Benchmark for RbLiS (P4/nmm)

Lattice constant c: calculated: DFT-HSE06 7.287 Å; DFT-r2SCAN 7.247 Å; DFT-PBEsol 7.194 Å | experiment: 7.255 Å (X-ray diffraction)
Lattice constant a: calculated: DFT-HSE06 4.409 Å; DFT-r2SCAN 4.409 Å; DFT-PBEsol 4.366 Å | experiment: 4.429 Å (anti-PbFCl); 4.424 Å (diffraction)
Volume: calculated: r2SCAN+rVV10 23.05 Å³/atom; DFT-PBE 24.07 Å³/atom; DFT-HSE06 23.58 Å³/atom; DFT-r2SCAN 23.55 Å³/atom; RPBE 25.84 Å³/atom; PET-OMAD-S (machine-learned potential) 22.85 Å³/atom; PET-OMat-S (machine-learned potential) 24.13 Å³/atom; PBEsol+D3(BJ) 21.43 Å³/atom; SevenNet-0+D3(BJ) (machine-learned potential) 22.73 Å³/atom; DFT-PBEsol 22.86 Å³/atom; PET-MAD-S 1.6 (machine-learned potential) 23.54 Å³/atom; DFT (LDA) 21.58 Å³/atom | experiment: 23.67 Å³/atom (diffraction)